Computed values

ordered RhAl0.625Ga0.375 (space group No. 146) was studied in PET-OMAD-S+D3(BJ) (machine-learned potential), where its formation energy from the elements equals -0.8 eV atom⁻¹.

TiMo6Cr (space group Cmmm) was studied in GGA-PBEsol, where its K0 equals 257 GPa.

PdTa2O6 (space group P42/mnm) was studied in PBEsol+DMFT, where its largest long-lived d-shell local moment in the paramagnetic state equals 1.607 μ_B and its maximum short-time (τ = 0) d-shell moment equals 1.719 μ_B.

CuTa (space group No. 166) was studied in vdW-DF3-opt1, where its formation energy from the elements equals 0.3 eV atom⁻¹.

AsFI2 (space group No. 8) was studied in HSE06+D3(BJ), where its calculated Eg^dir equals 3.229 eV and its hole effective mass (harmonic mean over directions) equals 0.498 m0.

Ti (space group No. 191) was studied in EAM (force field), where its K0 equals 107 GPa. Experiment gives it a bulk modulus of 107 GPa (equation of state from high pressure-temperature diffraction).

La3O4At (space group P4/mmm) was studied in HSE06, where its lattice constant a equals 4.146 angstrom, its c-axis length equals 9.973 angstrom, its calculated density equals 6.690 g/cc and its mean nearest-neighbor separation equals 2.525 angstrom.

CdZnMg2O4 (space group No. 2) was studied in HSE06, where its optical transition energy (median) equals 10.55 eV.

Within HSE06, Fe6TiGe4Si2 (space group No. 191) (+3% strain along the [1-100] axis, no transverse cell relaxation) is found to have a magnetic moment of 0.0 Bohr magnetons per atom.

BaFeS2O8 (space group P-3m1) (-1.5% uniaxial strain along [0001]) was studied in GGA-PBEsol, where its magnetic moment equals 0.3 Bohr magnetons per atom.

AgW (space group No. 221) was studied in r²SCAN, where its mean density of states in a window of roughly ±0.2 eV centred on EF equals 1.188 states/eV per atom and its average Fermi velocity equals 3.897 10⁵ m/s.

PbZrMg2O6 (space group No. 146) (biaxially strained by +1% in the (0001) plane) was studied in GGA-PBEsol (remark: doubtful), where its hole effective mass (harmonic mean over directions) equals 2.225 m0.